PtCr2O4 [Imma]
functional: r2SCAN meta-GGA
magnetization M: 0.94 Bohr magnetons per atom

TiVO4 [Pmmm], -1.5% biaxial strain in the (001) plane, other dimensions held
functional: r2SCAN meta-GGA
magnetization M: 0.17 Bohr magnetons per atom

fcc iron
functional: DFT (PBE)
remark: not the ground state
magnetization M: 1.04 Bohr magnetons per atom
measured: Fe (fcc, Fm-3m): saturation moment per atom = 2.5 μB (film, metastable fcc, epitaxial, high-spin, lattice constant 3.65 A)

Ir2VO6 [P4_2/mnm]
functional: PBE+U
magnetization M: 0.00 Bohr magnetons per atom

Sr2CaRu3O9 [P4/mmm]
functional: r²SCAN+D3(BJ)-ATM
magnetization M: 0.42 Bohr magnetons per atom

MnSe (manganese selenide) [Pmc2_1], -1% uniaxial strain along [100]
functional: DFT (PBE)
magnetization M: 0.00 Bohr magnetons per atom

Ni4CaO8 [R-3m], -2.4% biaxial strain in the (0001) plane
functional: DFT (PBE)
magnetization M: 0.14 Bohr magnetons per atom

SnVS4 [P-3m1], +2% uniaxial strain along [1-100]
functional: r²SCAN+rVV10
magnetization M: 0.17 Bohr magnetons per atom

Heusler MnFe2Al [Fm-3m]
functional: DFT (PBEsol)
magnetization M: 0.51 Bohr magnetons per atom
measured: saturation moment per atom = 0.3425 μB (2 K, spontaneous magnetization)

RhCo [R-3m], +1.2% biaxial strain in the (11-20) plane
functional: DFT (PBE)
magnetization M: 1.19 Bohr magnetons per atom

MnBiSe3 [C2/m], on the lattice of BiMnS3
functional: r²SCAN+rVV10
magnetization M: 0.00 Bohr magnetons per atom

Zn2CuAs2O8 [P-1], +2.25% biaxial strain in the (010) plane
functional: r2SCAN meta-GGA
magnetization M: 0.08 Bohr magnetons per atom

cubic elpasolite VKRb2F6, -3.6% uniaxial strain along [111], other dimensions held
functional: DFT (PBE)
magnetization M: 0.20 Bohr magnetons per atom

γ-HFeO2 [Cmcm], at 10 GPa
functional: DFT (PBEsol)
remark: not the ground state; doubtful: it relaxed to a cell whose proportions differ from the given one's by over 8%
magnetization M: 0.25 Bohr magnetons per atom

Ni2PdPt [P4mm]
functional: r2SCAN meta-GGA
magnetization M: 0.53 Bohr magnetons per atom

PbMn2Sb3O8 [Ama2]
functional: r2SCAN meta-GGA
magnetization M: 0.00 Bohr magnetons per atom

SbFeO3 [P4mm]
functional: DFT (PBE)
remark: not the ground state
magnetization M: 1.00 Bohr magnetons per atom

Ba2FeNbO6 [P4/mmm]
functional: r2SCAN meta-GGA
remark: not the ground state
magnetization M: 0.47 Bohr magnetons per atom

CrLiPBr [P3m1], +4.5% biaxial strain in the (0001) plane
functional: DFT (PBE)
magnetization M: 0.75 Bohr magnetons per atom

Fe2PtPd [Cmmm], at 4 GPa
functional: DFT (PBEsol)
magnetization M: 1.60 Bohr magnetons per atom

CrSb2 [Pnnm], on the lattice of NiSb2
functional: DFT (PBEsol)
magnetization M: 0.88 Bohr magnetons per atom
measured: unstrained CrSb2 (I4/mcm): saturation moment per atom = 0.4 μB (saturation moment)

Cu3NiPt2 [P-3m1], +2% biaxial strain in the (0001) plane, other dimensions held
functional: DFT (PBEsol)
magnetization M: 0.16 Bohr magnetons per atom

Mn2BaF8 [I422]
functional: PBE+U
magnetization M: 0.00 Bohr magnetons per atom

NiMo [P4/mmm]
functional: DFT-LDA
magnetization M: 0.00 Bohr magnetons per atom

Fe6NbGe6 [P6/mmm], +3% shear strain between [1-100] and [0001]
functional: DFT (PBE)
magnetization M: 0.91 Bohr magnetons per atom

RuMnAs [P-62m], -3% biaxial strain in the (0001) plane
functional: LAK
magnetization M: 1.35 Bohr magnetons per atom
measured: unstrained RuMnAs (P-62m): saturation moment per atom = 1.32 μB (powder, saturation magnetization)

tetragonal MnCuAs [P4/nmm]
functional: DFT (PBE)
magnetization M: 0.00 Bohr magnetons per atom

Co3Ru [R-3m]
functional: vdW-DF-cx
magnetization M: 1.00 Bohr magnetons per atom

cobalt chromite spinel
functional: rSCAN
magnetization M: 0.43 Bohr magnetons per atom
measured: saturation moment per atom = 0.0257 μB (spinel)

LaMnO3 (lanthanum manganite) [R-3c]
functional: HSE06 hybrid DFT
magnetization M: 0.80 Bohr magnetons per atom

SnCoAg2S4 [Fmm2]
functional: HSEsol
magnetization M: 0.00 Bohr magnetons per atom

NaCoVO4 [Cmcm]
functional: r2SCAN meta-GGA
magnetization M: 0.00 Bohr magnetons per atom